Calculated properties

When Ba2YCu3O7 (Pmmm) is calculated with r²SCAN+D3, the V/N is 13.1 A^3/atom. In experiments on it, the volume is 13.30 Å³/atom (diffraction). When CaTe2O5 (P2_1/c) is calculated with B3LYP, the V/N is 18.6 A^3/atom. Experimentally, it has a volume of 16.87 Å³/atom (293 K, diffraction). When NiGd (Cmcm) is calculated with GGA-PBE, the V/N is 20.7 A^3/atom. As measured, it has a volume of 20.62 Å³/atom (diffraction). We ran r²SCAN-L on alpha-ThC2 (C2/c) and found that its V/N is 15.6 A^3/atom. Experimentally, it has a volume of 14.69 Å³/atom (diffraction). When CoBr2 (P-3m1) is calculated with r²SCAN, the V/N is 25.7 A^3/atom. We ran HSEsol on CdNa2Ge2Se6 (Cc) and found that its V/N is 27.2 A^3/atom. As measured, it has a volume of 27.11 Å³/atom (296 K, diffraction). We ran rVV10 on AlH3 (R-3c) and found that its V/N is 8.6 A^3/atom. As measured, AlH3 (Pnnm) has a volume of 9.52 Å³/atom (293 K, diffraction). When pyrite-type RhSe2 is calculated with r²SCAN0, the V/N is 18.4 A^3/atom. In experiments on it, the volume is 17.84 Å³/atom (diffraction). We ran r²SCAN-L on zinc-blende AlAs (F-43m) and found that its V/N is 22.9 A^3/atom. Experimentally, it has a volume of 22.67 Å³/atom (diffraction). We ran revPBE+D3 on Sn2Mn (I4/mcm) and found that its V/N is 18.8 A^3/atom. As measured, Sn2Mn (I4/mcm) has a volume of 20.13 Å³/atom (diffraction). We ran revPBE+D3 on ZnBaOS (Cmcm) and found that its V/N is 19.1 A^3/atom. Experimentally, it has a volume of 19.47 Å³/atom (240 K, diffraction). When L12-ordered Pt3Co is calculated with r²SCAN+D4, the V/N is 14.4 A^3/atom. Experimentally, Pt3Co (Pm-3m) has a volume of 14.06 Å³/atom (diffraction). We ran revPBE+D3 on β-Cs2SO4 and found that its V/N is 21.3 A^3/atom. In experiments on it, the volume is 20.13 Å³/atom (diffraction). We ran vdW-DF-cx on FeI2 (P-3m1) and found that its V/N is 29.4 A^3/atom. We ran GGA-PBE on danburite (CaSi2B2O8) and found that its V/N is 10.8 A^3/atom. In the lab, it shows a volume of 10.46 Å³/atom (diffraction). We ran PBE+D3 on Sn4As3 (R-3m) and found that its V/N is 24.9 A^3/atom. In the lab, it shows a volume of 24.76 Å³/atom (diffraction).